formula; symmetry; measured; theory; bulk modulus K [GPa]
Hf4TlC2Bi3; R-3m; -; DFT (r2SCAN); 65
Ni3RhSe8; R-3; -; DFT (r2SCAN); 78
InCr2Ti3N4; P63/mmc; -; DFT (r2SCAN); 205
PbY2O5; Pnma; -; DFT (r2SCAN); 145
Th3Pd2Ge4; C2/m; -; DFT (r2SCAN); 118
LuNi4Ag; F-43m; -; DFT (r2SCAN); 159
ScH2I; P21/c; -; DFT (r2SCAN); 17
KZr3O2N2; P63mc; -; DFT (PBEsol); 165
CdPdIn2Te4; I-42m; -; r2SCAN+rVV10; 47
Sc27GeN24; P4/mmm; -; DFT (r2SCAN); 184
CoAlO3; R-3; -; DFT (r2SCAN); 263
ZrBi3; I4/mcm; -; r2SCAN+D4; 61
ordered Mg0.5Cd0.5As2; P21/c; -; DFT (r2SCAN); 46
Ta6In3C4; P-3m1; -; DFT (r2SCAN); 191
TaCrMnSi6; I4mm; -; DFT (r2SCAN); 188
Mg2TiGeO6; R3; -; DFT (r2SCAN); 183
CaZrSb; P4/nmm; -; r2SCAN+rVV10; 66
CsRbGa2O(BO3)2; C2221; -; DFT (r2SCAN); 31
La3AlBr3; Pm-3m; -; r2SCAN+rVV10; 45
LiTlMg2Zn4S8; Pmn21; -; r2SCAN+rVV10; 63
KNbS2; P63/mmc; -; DFT (r2SCAN); 78
V3Co4Be7Si; Fm-3m; -; DFT (r2SCAN); 193
KNi9Ge4; I4/mcm; -; DFT (r2SCAN); 153
Ta7Te4Se9; P1; -; r2SCAN+rVV10; 61
Tl2BiO(BO3); P-1; -; DFT (r2SCAN); 17
Bi2O3; P-1; Bi2O3 (alpha, monoclinic, P21/c): bulk modulus 85.4 GPa (powder, 300 K, high-pressure synchrotron XRD); r2SCAN+D4; 46
Nd7O8Te2; I4mm; -; r2SCAN+D4; 50
PbGeO4; I41/a; -; DFT (r2SCAN); 155
tetragonal Na3PO4; -; -; DFT (r2SCAN); 56
CoRh3; P63/mmc; -; DFT (r2SCAN); 256
AgIn(CO3)2; P63/m; -; r2SCAN+rVV10; 89
Ni24Ru3OsZn4; Cmmm; -; DFT (r2SCAN); 225